First-principles data

At the r2SCAN+rVV10 level, KLaFe2O6 in P4/mmm (remark: doubtful) shows a spin polarisation near the Fermi level of 3.60 %.
At the GGA-PBEsol level, NpCo2 in Fd-3m shows a spin polarisation near the Fermi level of 48.93 % and a largest atomic spin magnetic moment of 2.365 μ_B. Experiment gives it an ordered moment of 0.5 μB (powder, for Np, 5 K, polarized neutron diffraction at 60 kOe).
At the GGA-PBEsol level, Y3NpSb4 in Pm-3m shows a spin polarisation near the Fermi level of 84.76 %, a largest atomic spin magnetic moment of 3.577 μ_B, an arithmetic mean of the Voigt and Reuss shear moduli of 33.46 GPa, a Hill-averaged Young's modulus of 86.04 GPa, a VRH Poisson's ratio of 0.285 and a vL (polycrystal) of 3.931 km/s.
At the N12 level, manganese incorporated on the vanadium sublattice (site 3 of 3) in Ti4V3C3N4 in R3m (16.7% Mn) shows a spin polarisation near the Fermi level of 0.94 %, a net magnetic moment of the simulation cell (spin only) of 2.905 μ_B and a largest atomic spin magnetic moment of 2.543 μ_B.
At the LDA level, the (110) face of Sc5MnCu4 in P4/mmm (6.7 Å film) (remark: doubtful) shows a spin polarisation near the Fermi level of -14.91 %.
At the optB88-vdW level, the (11-20) face of CoAl5 in P-3m1 (8.4 Å film) shows a spin polarisation near the Fermi level of -25.58 % and a largest atomic spin magnetic moment of 0.825 μ_B.
At the HSE level, U2Ni2In in P4/mbm (remark: doubtful: the average over energy may be far from the value at the Fermi level itself, and can even change the other way) shows a spin polarisation near the Fermi level of 10.21 %.
According to LDA, the (100) face of CsVS2 in C2/c (10.2 Å film) (remark: doubtful) has a spin polarisation near the Fermi level of -40.35 %.
At the optB86b-vdW level, platinum incorporated on the ruthenium sublattice in NbRuCoAg in Pmmm (25% Pt) (remark: doubtful: the average over energy may be far from the value at the Fermi level itself, and can even change the other way) shows a spin polarisation near the Fermi level of -21.92 %.
At the r²SCAN level, the (111) surface of RhNi3 in Pm-3m (8.2 Å film) shows a spin polarisation near the Fermi level of -78.44 % and a largest atomic spin magnetic moment of 0.946 μ_B.
According to r2SCAN+rVV10, gallium incorporated on the germanium sublattice (site 1 of 2) in Fe2AlGe in Pm-3m (1 in 8) (remark: doubtful) has a spin polarisation near the Fermi level of -26.77 %, a net magnetic moment of the simulation cell (spin only) of 3.952 μ_B and a largest atomic spin magnetic moment of 1.144 μ_B.
According to r²SCAN, Zr3Ti5Co2Ag6 in I4mm (remark: doubtful: the cells may be in different spin or electronic states, so their differences needn't come from the stated change) has a spin polarisation near the Fermi level of 13.05 % and a formation energy referenced to the P4/mmm phases of Ti4CoAg3 and Zr4CoAg3 of -2.915 meV atom⁻¹.